DFT results

Task: estimate the HSE06 result for In4SnTe4 (space group Pa-3).
Answer: mean atomic volume 35.1 Å³ per atom

Task: estimate the r²SCAN result for Ca3Fe2PbO9 (space group P-3m1, trigonal).
Answer: E_f -2.02 eV atom⁻¹

Q: What does AK13 give for ordered Mg0.4Cd0.4Zn0.2Te (space group Imm2, orthorhombic)?
A: The electron band mass is 0.27 m₀.

Q: What does PBEsol give for ZnFe2Se4 (space group C2/m, monoclinic)?
A: The E_f is -0.27 eV atom⁻¹.

Task: estimate the r²SCAN result for Ga5AsSb4 (space group I-4).
Answer: E_f -0.27 eV atom⁻¹

As measured, Ge (Fd-3m) has a volume of 22.63 Å³/atom (298 K, diffraction).
Q: What does r²SCAN give for hexagonal-diamond Ge?
A: The mean atomic volume is 22.8 Å³ per atom.

Q: What does PBEsol give for Ti5CoSi2 (space group P-4m2, tetragonal) (remark: without LO-TO splitting)?
A: The highest Γ-point phonon frequency is 339 cm-1.

Q: What does PBEsol give for MoMn3Pd12 (space group P4/mmm)?
A: The average DOS within approximately ±0.4 eV of the Fermi level is 0.872 states/eV per atom, the spin polarisation in the vicinity of the Fermi level is 19.65 % and the maximum local spin moment is 3.784 Bohr magnetons.

Task: estimate the PBEsol result for Ta2W3Sn (space group Cmmm).
Answer: mean atomic volume 16.9 Å³ per atom

Task: estimate the PBEsol0 result for Cd2Zn2SeTe3 (space group P-4m2).
Answer: calculated bandgap 2.19 eV

Task: estimate the vdW-DF result for Mg2Zn5O7 (space group Imm2) (Imm2 order with 43% unlike pairs).
Answer: E_f -2.14 eV atom⁻¹

Task: estimate the HSE06+D3 result for SiH3F (space group P21/c).
Answer: electron band mass 0.98 m₀